Calculated properties

rock-salt TiN, -2.4% biaxial strain parallel to (111)
functional: r²SCAN-L
volume: 9.2 A^3/atom
lab value: unstrained TiN (Fm-3m): volume = 9.51 Å³/atom (diffraction)

famatinite Cu3SbS4 (I-42m)
functional: r²SCAN+D3(BJ)+SOC
volume: 19.0 A^3/atom
lab value: volume = 19.49 Å³/atom (diffraction)

InAlAg2O4 (No. 12)
functional: LDA
volume: 12.3 A^3/atom

rhombohedral BiFeO3 (R3c), -0.5% uniaxial strain along [0001]
functional: PBEsol
volume: 12.1 A^3/atom
lab value: unstrained BiFeO3 (R3c): volume = 12.40 Å³/atom (10 K, diffraction)

Ti5Pt3 (Cmmm)
functional: r²SCAN+SOC
volume: 15.7 A^3/atom

HgCuInSiS4 (No. 82)
functional: HISS
volume: 22.4 A^3/atom

TiHfSe4 (No. 10), external pressure of 4 GPa
functional: HSE06+D3(BJ)
volume: 20.4 A^3/atom

CdZn3STe3 (R3m)
functional: r²SCAN+D3(BJ)-ATM
volume: 27.3 A^3/atom

DyHBr2 (No. 194)
functional: r²SCAN+D3(BJ)
volume: 22.0 A^3/atom

tetragonal TiPbO3 (No. 99), +3% biaxial strain parallel to (100)
functional: PBEsol
volume: 13.2 A^3/atom
lab value: unstrained TiPbO3 (P4mm): volume = 12.62 Å³/atom (298 K, diffraction)

CdCu4O5 (I-4m2)
functional: LDA
volume: 11.7 A^3/atom

Pt2Zr2GeC (No. 160)
functional: r2SCAN
volume: 18.1 A^3/atom

Pd2InTlF6 (No. 225)
functional: SevenNet-0 (machine-learned potential)
volume: 16.2 A^3/atom

Ba2ZrSnO6 (I4/m)
functional: mBEEF
volume: 14.5 A^3/atom

Pb5Se3Te2 (No. 12)
functional: PBEsol
volume: 30.3 A^3/atom

Co2RuFeZr2Sc2 (No. 107)
functional: PBEsol
volume: 15.4 A^3/atom

BeSe (P42/mnm), +1% uniaxial strain along [001]
functional: GFN1-xTB (tight binding)
volume: 18.0 A^3/atom

RuOsSe4 (No. 14)
functional: r2SCAN
volume: 17.8 A^3/atom

C (No. 227)
functional: LDA
volume: 5.5 A^3/atom
lab value: volume = 5.67 Å³/atom (diffraction)

WNbSe2Te2 (No. 187)
functional: rVV10
volume: 24.6 A^3/atom

ZnAg2Ni2 (No. 139)
functional: HSE06
volume: 13.8 A^3/atom

V2NP (P63/mmc)
functional: MS-PBEl
volume: 11.0 A^3/atom

Ga2ZnMgBa (No. 119)
functional: HSE06
volume: 24.2 A^3/atom

TiZrS2Se2 (No. 156)
functional: LDA
volume: 20.9 A^3/atom

TiSSe (No. 164)
functional: LDA
volume: 18.6 A^3/atom

Pb3Sr2BaS6 (No. 12)
functional: r2SCAN
volume: 28.2 A^3/atom

Ga3InP3As (No. 160), -1% biaxial strain parallel to (0001)
functional: r2SCAN
volume: 21.8 A^3/atom

Na2Te5 (No. 12)
functional: PET-OMat-S (machine-learned potential)
volume: 34.0 A^3/atom

TiBC (No. 194)
functional: r2SCAN
volume: 8.1 A^3/atom

Ir2RuSi2 (No. 164)
functional: LDA
volume: 13.7 A^3/atom

CaKClBr2 (No. 63)
functional: PBEsol
volume: 29.7 A^3/atom

Si2Se (P21/m)
functional: rVV10
volume: 23.3 A^3/atom